First-principles data

crystal & symmetry & case & lab value & method & result \\
\hline
YScO2(O2) & C2/m & - & - & HSE06 & theoretical smallest direct band-gap energy E$_{g}$,dir 5.44 eV; theoretical band gap including spin-orbit coupling 5.28 eV; D$_{calc}$ 4.69 g/cm3; E$_{hull}$ (compound itself excluded from the hull) 93 meV atom⁻¹ \\
KAgHfTe$_{3}$ (10$\bar{2}$) & P2$_{1}$/m & - & - & r2SCAN & γ$_{surf}$ 0.27 J/m^2 \\
chalcopyrite CuBS$_{2}$ & - & temperature: 600, carriers: holes, doping: 19 & CuBS2 (I-42d): band gap = 3.61 eV (powder, UV-Vis diffuse reflectance) & r²SCAN's bands with HSE06's correction to the gap (with spin-orbit coupling) & theoretical band gap including spin-orbit coupling 2.73 eV \\
SrZn$_{2}$O$_{3}$ & Immm & - & - & r2SCAN & D$_{calc}$ 5.98 g/cm3; E$_{hull}$ (compound itself excluded from the hull) 32 meV atom⁻¹; E$_{coh}$ 4.25 eV per atom \\